DFT results

crystal; space group; system; method; remark; result; measured
Mg4IrCu3; P4/mmm; -; r²SCAN; -; "unit cell dimension a 4.418 angstrom; c-axis lattice parameter 6.161 angstrom; calculated density 6.628 g cm⁻³; nearest-neighbor distance averaged over all atoms 2.687 angstrom"; -
Sc2S; P-3m1; -; r²SCAN; -; "unit cell dimension a 3.541 angstrom; c-axis lattice parameter 5.746 angstrom; calculated density 3.246 g cm⁻³; nearest-neighbor distance averaged over all atoms 2.563 angstrom; smallest first-neighbour distance of sulfur 2.563 angstrom; maximum first-shell S–neighbour separation r_max 2.563 angstrom"; -
In3GaSe4; R3m; -1.5% biaxial strain in the (0001) plane; r2SCAN+D3(BJ); -; "unit cell dimension a 3.892 angstrom; c-axis lattice parameter 50.68 angstrom; calculated density 5.470 g cm⁻³; nearest-neighbor distance averaged over all atoms 2.586 angstrom; smallest first-neighbour distance of gallium 2.502 angstrom; maximum first-shell Ga–neighbour separation r_max 2.613 angstrom"; -
8H-zinc sulfide; P6_3mc; at 12 GPa; r²SCAN; -; "unit cell dimension a 3.661 angstrom; c-axis lattice parameter 23.98 angstrom; calculated density 4.653 g cm⁻³; nearest-neighbor distance averaged over all atoms 2.243 angstrom; smallest first-neighbour distance of sulfur 2.242 angstrom; maximum first-shell S–neighbour separation r_max 2.247 angstrom"; "ZnS (8H, P63mc) at ambient pressure: a = 3.82, c = 24.96 Å; ZnS (α, wurtzite, P63mc) at ambient pressure: density = 4.08 g/cm³"
magnesium cadmium mercury telluride Mg2CdHgTe4; P3m1; +1% biaxial strain in the (0001) plane; HSE06; -; "unit cell dimension a 4.656 angstrom; c-axis lattice parameter 14.91 angstrom; calculated density 5.170 g cm⁻³; nearest-neighbor distance averaged over all atoms 2.826 angstrom; smallest first-neighbour distance of tellurium 2.807 angstrom; maximum first-shell Te–neighbour separation r_max 2.854 angstrom"; -
Ti2TaNbCu8 intermetallic; C2/m; -; r²SCAN; -; "unit cell dimension a 8.485 angstrom; b 5.084 angstrom; c-axis lattice parameter 8.483 angstrom; calculated density 9.200 g cm⁻³; nearest-neighbor distance averaged over all atoms 2.477 angstrom; angle between the a and c axes of the conventional cell 120.0 °"; -
KYIn2I5Cl; P1; -; HSE06; -; "unit cell dimension a 8.381 angstrom; b 8.685 angstrom; c-axis lattice parameter 8.483 angstrom; calculated density 3.732 g cm⁻³; nearest-neighbor distance averaged over all atoms 3.037 angstrom"; -
strontium aluminum carbide SrAl2C2; P-3m1; -; r²SCAN; -; "unit cell dimension a 3.519 angstrom; c-axis lattice parameter 6.587 angstrom; calculated density 3.894 g cm⁻³; nearest-neighbor distance averaged over all atoms 2.237 angstrom; smallest first-neighbour distance of aluminum 2.086 angstrom; maximum first-shell Al–neighbour separation r_max 2.139 angstrom"; -
TiTa2Mo6 intermetallic; P-31m; -; r²SCAN; -; "unit cell dimension a 7.731 angstrom; c-axis lattice parameter 2.799 angstrom; calculated density 11.29 g cm⁻³; nearest-neighbor distance averaged over all atoms 2.720 angstrom"; -
BaAgGa3 intermetallic; I4mm; -; r²SCAN; -; "unit cell dimension a 4.537 angstrom; c-axis lattice parameter 11.17 angstrom; calculated density 6.560 g cm⁻³; nearest-neighbor distance averaged over all atoms 2.838 angstrom; smallest first-neighbour distance of silver 2.677 angstrom; maximum first-shell Ag–neighbour separation r_max 2.715 angstrom"; -
PdNi2Ga; P4/mmm; -1.6% biaxial strain in the (110) plane; r²SCAN; -; "unit cell dimension a 3.647 angstrom; c-axis lattice parameter 3.651 angstrom; calculated density 10.04 g cm⁻³; nearest-neighbor distance averaged over all atoms 2.539 angstrom; smallest first-neighbour distance of gallium 2.539 angstrom; maximum first-shell Ga–neighbour separation r_max 2.617 angstrom"; -
B19 MoIr; -; -2% biaxial strain in the (001) plane; PBEsol; -; "unit cell dimension a 4.321 angstrom; b 2.690 angstrom; c-axis lattice parameter 4.860 angstrom; calculated density 16.94 g cm⁻³; nearest-neighbor distance averaged over all atoms 2.659 angstrom; smallest first-neighbour distance of iridium 2.659 angstrom"; MoIr (Pmma): a = 4.429, b = 2.752, c = 4.804 Å (polycrystal, X-ray powder diffraction, on the paper's own axes)
iodine trifluoride (IF3); Cmc2_1; at 2 GPa; rVV10; -; "unit cell dimension a 5.219 angstrom; b 7.263 angstrom; c-axis lattice parameter 6.708 angstrom; calculated density 4.804 g cm⁻³; nearest-neighbor distance averaged over all atoms 2.012 angstrom; smallest first-neighbour distance of fluorine 1.940 angstrom"; -
orthorhombic Ag3Sn; -; -1.5% uniaxial strain along [010]; r²SCAN; doubtful: the k-mesh, or the interpolation on it, may be too coarse; "unit cell dimension a 4.839 angstrom; b 5.915 angstrom; c-axis lattice parameter 5.238 angstrom"; Ag3Sn (Pmmn): a = 4.78, b = 5.968, c = 5.184 Å (diffraction, on the paper's own axes)
ordered Sr0.25Ca0.75S; P4/mmm; -; r²SCAN; -; "unit cell dimension a 4.105 angstrom; c-axis lattice parameter 11.58 angstrom; calculated density 2.860 g cm⁻³; nearest-neighbor distance averaged over all atoms 2.850 angstrom"; -
Ca2HgF6; Immm; -1.2% biaxial strain in the (001) plane; r²SCAN; -; "unit cell dimension a 3.819 angstrom; b 5.420 angstrom; c-axis lattice parameter 11.79 angstrom; calculated density 5.370 g cm⁻³; nearest-neighbor distance averaged over all atoms 2.348 angstrom; smallest first-neighbour distance of fluorine 2.337 angstrom"; -
wurtzite MgTe; P63mc; at 4 GPa; r²SCAN; -; "unit cell dimension a 4.440 angstrom; c-axis lattice parameter 7.237 angstrom; calculated density 4.083 g cm⁻³; nearest-neighbor distance averaged over all atoms 2.716 angstrom; smallest first-neighbour distance of tellurium 2.716 angstrom; maximum first-shell Te–neighbour separation r_max 2.721 angstrom"; "MgTe (P63mc) at ambient pressure: a = 4.54, c = 7.395 Å; MgTe (wurtzite, P63mc) at ambient pressure: density = 3.85 g/cm³"
KNa2Au3As2; R-3m; -; HSE06; -; "unit cell dimension a 5.901 angstrom; c-axis lattice parameter 19.60 angstrom; calculated density 6.959 g cm⁻³; nearest-neighbor distance averaged over all atoms 2.786 angstrom; mean separation ⟨d⟩ between arsenic and its 3 closest neighbors 2.518 angstrom"; -
cobalt aluminum germanide Co5Al4Ge; P4/mmm; +1% uniaxial strain along [001]; r²SCAN; -; "unit cell dimension a 2.840 angstrom; c-axis lattice parameter 14.24 angstrom; calculated density 6.869 g cm⁻³; nearest-neighbor distance averaged over all atoms 2.450 angstrom; smallest first-neighbour distance of cobalt 2.438 angstrom; maximum first-shell Co–neighbour separation r_max 2.905 angstrom"; -
wurtzite ZnSe; P63mc; -1% biaxial strain in the (11-20) plane; r²SCAN; -; "unit cell dimension a 3.976 angstrom; c-axis lattice parameter 6.507 angstrom; calculated density 5.332 g cm⁻³; nearest-neighbor distance averaged over all atoms 2.440 angstrom; smallest first-neighbour distance of selenium 2.440 angstrom; maximum first-shell Se–neighbour separation r_max 2.447 angstrom"; "unstrained ZnSe (hexagonal, P63mc): a = 3.996, c = 6.54 Å; unstrained ZnSe (wurtzite, P63mc): density = 5.26 g/cm³ (300 K)"
cadmium tin selenide Cd5Sn3Se8; R-3m; +3% biaxial strain in the (0001) plane; r²SCAN; -; "unit cell dimension a 8.484 angstrom; c-axis lattice parameter 19.46 angstrom; calculated density 6.366 g cm⁻³; nearest-neighbor distance averaged over all atoms 2.905 angstrom; smallest first-neighbour distance of selenium 2.874 angstrom; maximum first-shell Se–neighbour separation r_max 3.002 angstrom"; -
Ga4N3P; Cm; -; r²SCAN; -; "unit cell dimension a 12.41 angstrom; b 3.352 angstrom; c-axis lattice parameter 5.802 angstrom; calculated density 5.460 g cm⁻³; nearest-neighbor distance averaged over all atoms 2.010 angstrom; angle between the a and c axes of the conventional cell 117.6 °"; -
ZnIn2Te2Se2; C2; -; HSE06; -; "unit cell dimension a 8.393 angstrom; b 12.00 angstrom; c-axis lattice parameter 6.032 angstrom; calculated density 5.382 g cm⁻³; nearest-neighbor distance averaged over all atoms 2.589 angstrom; angle between the a and c axes of the conventional cell 134.0 °"; -
LaNiGe2Si; I4mm; -; r²SCAN; -; "unit cell dimension a 4.360 angstrom; c-axis lattice parameter 9.545 angstrom; calculated density 6.790 g cm⁻³; nearest-neighbor distance averaged over all atoms 2.508 angstrom"; -